Calculated properties

Task: estimate the SevenNet-l3i5 (machine-learned potential) result for CaMnAsH (space group #129).
Answer: shear modulus (Hill average) 18.08 GPa, Young's modulus (Hill average) 46.43 GPa, elastic constant C11 72.74 GPa, elastic constant C12 13.80 GPa, elastic constant C13 26.30 GPa and elastic constant C33 46.46 GPa

Q: What does BLYP give for FePd3 (space group #139)?
A: The magnetic moment is 1.00 μB per atom.
Experiment gives FePd3 (Pm-3m) a saturation moment per atom of 1.1 μB (magnetic induction).

Task: estimate the PET-OMAD-S (machine-learned potential) result for In5AlAsP5 (space group #146).
Answer: elastic constant C44 25.95 GPa, highest zone-centre vibration of the computed cell 391.2 cm⁻¹, energy of mixing from In5AlAs6 and In5AlP6 in the R3 structure 2.478 meV/atom, Poisson's ratio (Hill average) 0.300, Vickers hardness (empirical estimate) 4.532 GPa and longitudinal speed of sound in a polycrystal 4.776 km/s

Q: What does DFT (PBEsol) give for ZrAuGe2 (space group #12)?
A: The density of states within about 0.4 eV of the Fermi level is 0.437 states/eV per atom.

Task: estimate the DFT (PBEsol) result for N substituting for O in Sr2TiCrO6 (space group Fm-3m) (1 in 24).
Answer: density of states within about 0.4 eV of the Fermi level 0.251 states/eV per atom, spin polarisation near the Fermi level 96.72 %, net spin moment of the cell 7 μB and largest spin moment on one atom 1.672 μB

Q: What does r2SCAN meta-GGA give for the (10-10) face of Y3PtAu2In3 (space group #189) (13.3 Å film) (remark: doubtful)?
A: The density of states within about 0.2 eV of the Fermi level is 0.660 states/eV per atom.

Task: estimate the DFT (PBEsol) result for the (11-20) face of Fe2Co2Ni (space group #160) (6.2 Å film).
Answer: surface energy 2.76 J/m²

Task: estimate the r²SCAN+SOC result for the (10-10) surface of SrAu2In (space group P63/mmc) (8.3 Å film) (remark: doubtful: it includes the strain energy of another functional's geometry).
Answer: surface energy 0.90 J/m²

Task: estimate the HSE06 hybrid DFT result for tantalum incorporated on the titanium sublattice in TiV5Sn2 (space group #115) (1 in 4) (remark: doubtful: the cells may differ in a second way, such as a distortion that only some of them made, so their differences needn't come from the stated change).
Answer: density of states within about 0.4 eV of the Fermi level 0.793 states/eV per atom

Task: estimate the r2SCAN meta-GGA result for the (010) face of MoGaO3 (space group #15) (9.1 Å film) (remark: not the ground state; doubtful: the cell's symmetry or starting geometry may have kept it from a lower structure).
Answer: ionization energy 5.07 eV

Task: estimate the DD-RSH-CAM result for a neutral missing oxygen atom (site 3 of 3) in ScGeNbO6 (space group #102) (36-atom cell).
Answer: computed widest gap near the Fermi level 3.641 eV and computed gap between filled and empty levels 3.641 eV

Q: What does r²SCAN+rVV10 give for CdZn2Se2Te (space group P3m1)?
A: The formation energy is -0.68 eV per atom.

Q: What does HSEsol give for the (001) surface of K2Pd3Te4 (space group Fmmm) (6.7 Å film)?
A: The computed band gap is 1.21 eV.

Task: estimate the r2SCAN meta-GGA result for Cd substituting for Al in Hf6PtAl2 (space group P-62m) (1 in 6).
Answer: lattice constant a 7.938 Å, lattice constant c 3.349 Å, mean distance from the doped site to its 9 nearest neighbours 3.006 Å and change in volume per atom 0.809 %

Task: estimate the r²SCAN+SOC result for the (010) face of Sc2InN3 (space group #59) (9.1 Å film).
Answer: electron affinity 2.59 eV

Q: What does BLYP give for the (110) surface of Mg2TaN3 (space group C2/c) (5.0 Å film)?
A: The ionization energy is 4.26 eV.

Task: estimate the HSE06 hybrid DFT result for a neutral missing oxygen atom in infinite-layer BaCuO2 (32-atom cell).
Answer: density of states within about 0.4 eV of the Fermi level 0.148 states/eV per atom

Q: What does r²SCAN+D3(BJ) give for beryllium incorporated on the tin sublattice in 4H-SnS2 (1 in 8)?
A: The substitution energy is 0.64 eV.

Task: estimate the BEEF-vdW result for BiMnO3 (space group Pnma).
Answer: magnetic moment 0.80 μB per atom
Experimentally, BiMnO3 (monoclinic perovskite, C2/c) has a saturation moment per atom of 0.72 μB.

Q: What does r2SCAN meta-GGA give for Ca3YAu4 (space group #229)?
A: The lattice constant a is 7.180 Å.

Q: What does HSE06 hybrid DFT give for neutral antimony on the scandium site (site 1 of 2) in a sheet of Sc2Bi2Sb2Te9 (30-atom cell)?
A: The computed widest gap near the Fermi level is 1.432 eV and the computed gap between filled and empty levels is 1.432 eV.

Task: estimate the r2SCAN meta-GGA result for Cd4Zn2Se5Te (space group #8).
Answer: formation energy -0.73 eV per atom

Task: estimate the HSE06 hybrid DFT result for K2TeCl4I2 (space group #139).
Answer: median energy of the optical transitions 5.561 eV

Q: What does HSEsol give for a neutral missing tungsten atom (site 1 of 2) in W2Ru5Co (space group #38) (32-atom cell)?
A: The density of states within about 0.4 eV of the Fermi level is 0.578 states/eV per atom.